Within SCAN+rVV10, rhombohedral Al2GaInN4 (space group R3m, rhombohedral) (biaxial ε∥ = -1.2%, (0001) plane) is found to have a volume per atom of 11.6 Å3/atom.
Within r2SCAN, orthorhombic TiPTe (space group Immm, orthorhombic) is found to have a volume per atom of 18.9 Å3/atom.
Within r2SCAN+rVV10, magnetite (Fe3O4) (space group Fd-3m, cubic) (+1.5% uniaxial deformation along [001]) is found to have a volume per atom of 10.7 Å3/atom. As measured, unstrained Fe3O4 (Fd-3m) has a volume of 10.57 Å³/atom (293 K, diffraction).
orthorhombic Cu2GeS3 (space group Imm2, orthorhombic) was studied in WC, where its volume per atom equals 18.3 Å3/atom.
Within r2SCAN, Na3LiTe2 (space group P-4m2) is found to have a volume per atom of 29.9 Å3/atom.
orthorhombic SnKH (space group Ama2, orthorhombic) (biaxial ε∥ = -2%, (001) plane) was studied in r2SCAN, where its volume per atom equals 27.1 Å3/atom.
monoclinic PbSi3C3Sn (space group Pm, monoclinic) (biaxial ε∥ = +1%, (001) plane) was studied in r2SCAN+rVV10, where its volume per atom equals 16.0 Å3/atom.
tetragonal Sn2VTa (space group I4mm, tetragonal) (external pressure of 1 GPa) was studied in AM05, where its volume per atom equals 20.1 Å3/atom.
Within PET-MAD-S 1.6 (machine-learned potential), NaHf2N3 (space group P-3m1) is found to have a volume per atom of 12.5 Å3/atom.
Within PET-OMat-S+D3(BJ) (machine-learned potential), NaAlSe2 (space group C2/c) (remark: doubtful: it relaxed to a cell whose proportions differ from the given one's by over 8%) is found to have a volume per atom of 23.1 Å3/atom.
Within PET-OMat-S (machine-learned potential), rhombohedral MgHg3Se4 (space group R3m, rhombohedral) is found to have a volume per atom of 29.8 Å3/atom.
SrAl2C2 (space group P-3m1) was studied in LDA, where its volume per atom equals 13.6 Å3/atom.
monoclinic Sn4Au4La2SrBa (space group C2/m, monoclinic) was studied in r2SCAN, where its volume per atom equals 28.4 Å3/atom.
Ca2Pd2Sn (space group Immm) was studied in vdW-DF-cx, where its volume per atom equals 22.4 Å3/atom.
Within PET-MAD-S 1.6 (machine-learned potential), ScAlPAs (space group R3m) (+1% biaxial strain in the (11-20) plane) is found to have a volume per atom of 24.8 Å3/atom.
monoclinic HgZn3SSeTe2 (space group Cm, monoclinic) was studied in AM05, where its volume per atom equals 26.0 Å3/atom.
Pd3HfSe5 (space group R3) was studied in r2SCAN, where its volume per atom equals 19.9 Å3/atom.
Within GFN1-xTB (tight binding), In7P3As3Sb (space group R3m) is found to have a volume per atom of 28.2 Å3/atom.
orthorhombic Mo5Nb3 (space group Cmmm, orthorhombic) was studied in HSE06, where its volume per atom equals 16.2 Å3/atom.
Within PET-OMat-S (machine-learned potential), Mn6InGaC2 (space group Fm-3m) (-2% uniaxial strain along [001]) is found to have a volume per atom of 11.4 Å3/atom.
Within r2SCAN+D3(BJ), orthorhombic GaBr (space group Cmcm, orthorhombic) (remark: doubtful: it relaxed to a cell whose proportions differ from the given one's by over 8%) is found to have a volume per atom of 29.5 Å3/atom.
hexagonal perovskite Ta4Ba5O15 (-1.6% uniaxial deformation along [1-100]) was studied in r2SCAN50, where its volume per atom equals 13.9 Å3/atom. When unstrained Ta4Ba5O15 (P-3m1) is measured, the volume is 14.29 Å³/atom (298 K, diffraction).
Within r2SCAN, orthorhombic InAlRaTe4 (space group I222, orthorhombic) is found to have a volume per atom of 38.9 Å3/atom.
Within r2SCAN, MgInCu4 (space group F-43m) is found to have a volume per atom of 14.2 Å3/atom.